DFT results

At the r2SCAN with independent particles and r2SCAN's gap, at long wavelengths level, BaGaGeH (space group #156) shows a long-wavelength birefringence in the independent-particle approximation of 0.862 and a n(0) (IPA) of 3.96.
According to r2SCAN, Sr2HfZrO6 (strontium hafnium zirconium oxide) (space group #11) has a cell volume per atom of 13.8 Å3/atom.
At the HSE06 level, CsBr2F (space group P4/mmm) shows a calculated direct gap E_g^dir of 3.05 eV.
According to linear response in PBEsol, the Au-Pb compound AuPb (space group #194) has an EPC constant λ of 0.49.
According to r2SCAN, C14 Laves phase BaMg2 has a calculated E_g of 0.00 eV.
As measured, CaBO2(OH) (P21/c) has a volume of 10.61 Å³/atom (diffraction). At the r2SCAN level, CaBO2(OH) (space group #4) shows a cell volume per atom of 10.7 Å3/atom.
In experiments on MoB2 (phase not stated), the formation enthalpy is -23 kcal/mol, or -0.332 eV/atom (298 K). According to r2SCAN, MoB2 (molybdenum boride) (space group #194) has a formation energy from the elements of -0.34 eV/atom.
At the HSE06 level, Al2CO (space group #26) shows a calculated E_g of 3.56 eV.
At the r2SCAN level, MoRuP (molybdenum ruthenium phosphide) (space group #62) shows a transport spin polarisation P_t (negative for minority spin) of 0.0 %, a smallest principal plasma frequency of 1.93 eV, a free-carrier plasma frequency along the direction where it is highest of 2.38 eV, a ρλ product of 29.0 10⁻¹⁶ Ω m², a ρλ along the best axis of 21.4 10⁻¹⁶ Ω m² and a resistivity scaling figure of merit ρ_0 × λ (worst axis) of 42.7 10⁻¹⁶ Ω m².
According to r2SCAN, Cu2As (copper arsenide) (space group #129) has a calculated E_g of 0.00 eV.
Experimentally, LaCuSb2 (P4/nmm) has a superconducting temperature of 1 K (by resistivity, magnetisation and heat capacity, on a single crystal). At the anisotropic Eliashberg theory in r2SCAN level, LaCuSb2 (space group P4/nmm) shows a Tc within anisotropic Migdal-Eliashberg theory at the r2SCAN level of 2.0 K.
At the r2SCAN level, the Sc-Pd-Ga compound ScPdGa (space group #62) shows a width of the photon-energy interval showing hyperbolic behaviour of 0.00 eV, a chroma of 4, a L* value of 75, an a* (redness/greenness) of 2, a b* component in CIE L*a*b* color space of 4 and a smallest principal plasma frequency ħω_p of 3.73 eV.